Computed values

r2SCAN predicts that IrPS [Pmn2_1] has a mass per unit volume of 9.03 g/cm³, an energy above the lowest-energy combination of other phases of 46 meV/atom and a cohesive energy E_c of 5.33 eV per atom. As measured, IrPS (pyrite type) has a density of 9.4 g/cm³ (298 K, X-ray density).
r2SCAN+rVV10 with independent particles and G0W0's gap, at long wavelengths gives PdO2 [Pnnm] (gap: G0W0, wavelength: 248, thickness: 500) a n(0) (IPA) of 4.21 and an independent-particle birefringence Δn in the long-wavelength limit of 0.143.
r2SCAN+rVV10 predicts that Li2Sn2Te3 [R-3m] has a formation energy per atom of -0.64 eV per atom.
r2SCAN gives a (0001)-oriented surface of SrBi2O6 [P-31m] a surface energy σ of 0.74 J/m2.
r2SCAN predicts that CaAlON [P3m1] has a formation energy per atom of -2.27 eV per atom.
Boltzmann equation in r2SCAN gives CeHf3O8 [P-1] an off-diagonal share of the lattice thermal conductivity at room temperature from r2SCAN Boltzmann transport of 18.18 %, a r2SCAN Boltzmann-transport lattice thermal conductivity anisotropy (highest/lowest direction) at room temperature of 1.36, a κ_lat along the lowest-conductivity axis (T = 300 K, r²SCAN) of 2.80 W/mK, an average phonon linewidth-to-frequency ratio at room temperature from the Boltzmann transport equation with r2SCAN of 2.83 % and an isotropic average of the lattice thermal conductivity tensor at room temperature (Boltzmann transport, r2SCAN meta-GGA) of 3.28 W/mK.
Meep, on r2SCAN+U with the gap of HSE06 gives alpha-MoO3 [Pnma] a wire-grid extinction ratio (ER) at λ = 248 nm of 26.5 dB and a wire-grid transmittance T at λ = 248 nm of 35 %.
r2SCAN+rVV10 gives KInBr2 [P2_1/m] a formation energy per atom of -1.30 eV per atom.
r2SCAN predicts that a (12-32)-oriented surface of Zr8Tc [R-3] has a surface energy σ of 1.70 J/m2.
r2SCAN predicts that WMo2Re [Fm-3m] has a K_0 of 311 GPa.
DD-r2SCANH with spin-orbit coupling predicts that CeZr2GeO8 [I-42m] has a calculated band gap of 3.72 eV.
r2SCAN predicts that GaGe2Si4As [R3m] has a G-modulus of 60 GPa and a Young modulus of 145 GPa.
r2SCAN gives RaHg [Cmcm] a logarithmic average phonon frequency ω_log in r2SCAN of 4.9 meV, a clean-limit London penetration depth (r2SCAN) of 73 nm, an intrinsic coherence length ξ_0 from r²SCAN of 1191 nm and a product λ⟨ω²⟩ of EPC constant and mean square phonon frequency of 16 meV².
r2SCAN+rVV10 gives a (101)-oriented surface of TiF4 [I4/mmm] a surface energy σ of 0.29 J/m2.
HSE06 gives ordered PbTe0.5Se0.5 [R-3m] a calculated band gap of 0.94 eV. Experimentally, PbTe0.5Se0.5 (alloy, Fm-3m) has a band gap of 0.3 eV (300 K, optical gap).
HSE06 predicts that FePS3 [C2/m] has a calculated smallest valence-to-conduction band separation at the same k-point of 2.84 eV.
r2SCAN predicts that Y2NiS [Cmcm] has a net magnetization of 0.00 Bohr magnetons per atom.
r2SCAN predicts that PtSnO4 [Cmmm] has a K_0 of 227 GPa.
r2SCAN gives a (110)-oriented surface of CoNiB2 [Amm2] a work function φ of 5.31 eV.
r2SCAN predicts that Sc12C5S7 [C2/m] has a G-modulus of 94 GPa and a Young modulus of 226 GPa.
PBEsol gives PdTe2Cl6 [P-1] a refractive index from the PBEsol electronic dielectric constant of 2.24 and an energy of the lowest phonon connecting the band edges of 3.7 meV.
r2SCAN+U gives FeRhO3 [R3c] a formation energy per atom of -1.34 eV per atom.
PBEsol gives ordered Ba0.5Ca0.5Ag5 [P6/mmm] a G-modulus of 27 GPa and a Young modulus of 73 GPa.
Ziman's formula (on r2SCAN's electron-phonon coupling, with PBEsol's spin-orbit correction) predicts that Sc2RhIr [P4/mmm] (spin-orbit: if heavy) has a r2SCAN phonon-limited temperature coefficient of resistivity α at room temperature with any correction for spin-orbit coupling of 0.373 % per K.
r2SCAN's bands fitted to HSE06's (with spin-orbit coupling) gives KBaBiUO7 [P2_1/m] a HSE06+SOC band gap of the bands used of 3.10 eV.
G0W0@r2SCAN predicts that In3Se4 [R-3m] has a hot-electron lifetime at 2 eV (G0W0) of 4.6 fs, an electron IMFP at 2 eV (G0W0) of 1.8 nm, an electron IMFP at 5 eV (G0W0) of 1.4 nm, a hot-hole lifetime at 2 eV (G0W0) of 15.2 fs and a G0W0 hole inelastic mean free path at 2 eV of 5.4 nm.
r2SCAN+rVV10 gives Y8CoAl7W8O48 [P1] a G-modulus of 112 GPa and a Young modulus of 283 GPa.
r2SCAN+U, with HSE06's ε∞ gives Ca4CrV3O12 [P-1] a highest phonon frequency at Γ with the non-analytical term correction of 818 cm^-1 and a maximum principal refractive index n_max of 2.50.
r2SCAN gives Zr4BN3 [Pm-3m] a mass per unit volume of 6.87 g/cm³, an energy above the lowest-energy combination of other phases of 21 meV/atom, a cohesive energy E_c of 7.08 eV per atom and an electronic density of states at the Fermi level N(E_F) of 0.30 per eV per atom.
r2SCAN gives scheelite-type YAsO4 [I4_1/a] a mass per unit volume of 5.41 g/cm³, an energy above the lowest-energy combination of other phases of 7 meV/atom and a cohesive energy E_c of 5.67 eV per atom. When YAsO4 (chernovite (zircon type), I41/amd) is measured, the density is 4.85 g/cm³.
r2SCAN+rVV10 predicts that a (101)-oriented surface of BPH6 [Pmn2_1] (remark: may be polar) has a surface energy σ of 0.35 J/m2.
Boltzmann equation in PET-MAD, on a structure that the potential relaxed and DFT didn't predicts that HgGa2SnAs4 [I-42m] (temperature: 300, grain: 50) has a mean phonon thermal conductivity κ_ph at room temperature and 50 nm grain size from the Boltzmann transport equation with a machine-learned interatomic potential of 2.40 W/mK.